DFT results

SiC in R-3m, #166
functional: DFT (LDA)
calculated E_gap: 0.3 eV
experiment: SiC (4H, P63mc): band gap = 3.26 eV (300 K)

HfZr2SiO8 in Cmm2
functional: PBE+U
softest optical mode frequency at q = 0 (negative if unstable): -33.90 cm⁻¹

PdCo2HfSi4 in Pm, #6
functional: SevenNet-0 (machine-learned potential)
cell volume per atom: 14 A^3/atom

In4HgMgS8 in F-43m, #216, (110) biaxial strain, ε∥ = +4.5%, ε⊥ = 0
functional: DFT (r2SCAN)
hole eff. mass (directional harmonic avg.): 1.052 m_0
strain energy: 43.98 meV/atom
average in-plane stress (σxx + σyy)/2 (tensile > 0): 6.081 GPa

ZrSSe in P3m1
functional: rev-vdW-DF2
c33: 42.29 GPa
c44: 12.13 GPa

Ge2SbAlSe5 in P3m1, #156, at p = 1 GPa
functional: rev-vdW-DF2
length of lattice vector a: 3.890 Å
unit cell dimension c: 15.71 Å
crystallographic density Dx: 5.556 g/cc
⟨dNN⟩: 2.699 Å
mean distance between the Se site and its first-shell neighbors: 2.781 Å

AlB5N6 in P-62m, #189, uniaxial strain ε = -3% along [1-100]
functional: GFN1-xTB (tight binding)
remark: doubtful
hole eff. mass (directional harmonic avg.): 1.024 m_0

AlInN2 in Pmc2_1, #26
functional: r²SCAN0
calculated smallest direct gap: 3.562 eV
experiment: Al0.5In0.5N (alloy, wurtzite, P63mc): optical gap = 2.56 eV (film, sputtered on sapphire, degenerate n-type 10^20-10^21 cm-3, Burstein-Moss shifted)

Sn3ZnO4 in I4mm, #107, uniaxial strain ε = +2% along [001]
functional: SevenNet-l3i5+D3(BJ) (machine-learned potential)
strain energy: 0.596 meV/atom
uniaxial stress (+ tensile, − compressive): 0.546 GPa

thortveitite-type Zn2P2O7
functional: MACE-MPA-0 (machine-learned potential)
cell volume per atom: 11 A^3/atom
experiment: Zn2P2O7 (C2/c): volume = 10.96 Å³/atom (diffraction)

ZnCdS2 in P3m1, #156, -0.5% equibiaxial strain in (0001)
functional: DFT (PBEsol)
length of lattice vector a: 3.918 Å
unit cell dimension c: 13.11 Å
crystallographic density Dx: 4.610 g/cc
⟨dNN⟩: 2.386 Å
minimum distance from S to its nearest neighbors: 2.312 Å
maximum first-shell S–neighbour separation r_max: 2.511 Å

InAlCdO4 in R3m, on the lattice of InAlZnO4
functional: DFT (PBEsol)
calculated smallest direct gap: 1.477 eV